DFT results

WO3 in Pbcn (-3% biaxial strain in the (001) plane) was studied in MGGAC, where its calculated band-gap energy equals 2.09 eV. Measurements on unstrained WO3 (P21/c) find a band gap of 2.7 eV (indirect).
V2TeSe6 in P-31m was studied in BEEF-vdW, where its calculated band-gap energy equals 0.00 eV.
ZrNbCAs in P6_3mc was studied in DFT-PBEsol, where its calculated band-gap energy equals 0.00 eV.
Within DFT-r2SCAN, Ga2SbPAs2 in Imm2 is found to have a calculated band-gap energy of 0.00 eV.
AgGaSe2 in P4_2/m (keeping the AgAlSe2 lattice) was studied in DFT-HSE06, where its calculated band-gap energy equals 3.36 eV. In the lab, unstrained AgGaSe2 (I-42d) shows a band gap of 1.7 eV (optical absorption edge).
Within DFT-HSE06, CsBaBi in P4/nmm (pressure: 3 GPa) is found to have a calculated band-gap energy of 1.42 eV.
Hf4TaSe5Te5 in P3m1 was studied in LAK, where its calculated band-gap energy equals 0.00 eV.
C8H10N2O6 in P1 (+1.2% axial strain in the [100] direction) was studied in M11, where its calculated band-gap energy equals 9.78 eV.
Within SOGGA, ScGa2YN4 in Pmm2 is found to have a calculated band-gap energy of 1.15 eV.
Within DFT-r2SCAN, NbP in I41md is found to have a calculated band-gap energy of 0.00 eV. In the lab, it shows a band gap of 0 eV (a metal, no gap).
Within SG4, Cu3Bi in P6_3/mmc (keeping the Cu3Sn lattice) is found to have a calculated band-gap energy of 0.00 eV.
Within vdW-DF-C09, GaNbO4 in C2/m (+4.5% biaxial strain in the (001) plane, other dimensions held) is found to have a calculated band-gap energy of 3.33 eV.
Within DFT-HSE06, Hg2Zn3S4Se in I-4m2 is found to have a calculated band-gap energy of 1.75 eV.
Within DFT-PBEsol, Sc7Ge2Te2 in Imm2 (+0.75% uniaxial strain along [001]) is found to have a calculated band-gap energy of 0.00 eV.
CdHgZn2Te4 in Pm was studied in CAM-B3LYP, where its calculated band-gap energy equals 3.73 eV.
Within HSE06@PBE, Si2GeO6 in C222 is found to have a calculated band-gap energy of 6.66 eV.